Computed values

Ba₂ScBiO₂Te₃ (Cm) | DFT (r2SCAN) | lattice parameter a: 14.45 Å | cell parameter along the b axis: 4.315 Å | unit-cell edge length c: 9.889 Å | density ρ: 5.996 g cm⁻³ | mean NN distance: 2.478 Å | cell angle beta (conventional cell): 122.1 °
BaFeSbO₆ (P312), ferromagnetic (0001) sheets with alternating magnetization | DFT (r2SCAN) | lattice parameter a: 5.133 Å | unit-cell edge length c: 5.772 Å | density ρ: 5.181 g cm⁻³ | mean NN distance: 1.969 Å
Sr₂Mn₄Si₃Ge (Amm2) | DFT-PBEsol | lattice parameter a: 5.642 Å | cell parameter along the b axis: 5.639 Å | unit-cell edge length c: 10.84 Å | density ρ: 5.317 g cm⁻³ | mean NN distance: 2.508 Å
C48H20Cl4 (P-1), at 2 GPa | r2SCAN+D3(BJ) (remark: doubtful: two programs disagree under rVV10) | lattice parameter a: 3.690 Å | unit-cell edge length c: 14.50 Å [experiment: C48H20Cl4 (P-1): a = 4.074, b = 14.151, c = 14.771 Å (single crystal, 200 K, single-crystal X-ray diffraction, on the paper's own axes)]
C6H6BrN (P21/m), at 6 GPa | r2SCAN+D3(BJ) | lattice parameter a: 5.743 Å | cell parameter along the b axis: 5.694 Å | unit-cell edge length c: 7.368 Å | density ρ: 2.373 g cm⁻³ | mean NN distance: 1.195 Å | d_min(N–first shell): 1.303 Å [experiment: C6H6BrN (P21/m): a = 6.189, b = 6.614, c = 7.835 Å (single crystal, 120 K, single-crystal X-ray diffraction, on the paper's own axes)]
Y₄SnTe₄ (C2/m), (100)-plane biaxial strain: -0.75% | DFT (r2SCAN) | lattice parameter a: 14.68 Å | cell parameter along the b axis: 4.348 Å | unit-cell edge length c: 10.68 Å | density ρ: 5.530 g cm⁻³ | mean NN distance: 3.073 Å | d_min(Y–first shell): 3.051 Å
Ba₂Cu₂BiAs (P6̄m2), at a pressure of 0.5 GPa | DFT (r2SCAN) | lattice parameter a: 9.035 Å | unit-cell edge length c: 9.405 Å | density ρ: 6.850 g cm⁻³ | mean NN distance: 2.832 Å | d_min(Cu–first shell): 2.426 Å | d_max from Cu to its first coordination shell: 2.761 Å
Al₂InAs₃ (Cmc2₁), uniaxial strain ∥ [001]: +0.75% | hybrid DFT (HSE06) | lattice parameter a: 12.29 Å | cell parameter along the b axis: 7.098 Å | unit-cell edge length c: 6.792 Å | density ρ: 4.413 g cm⁻³ | mean NN distance: 2.488 Å | d_min(In–first shell): 2.640 Å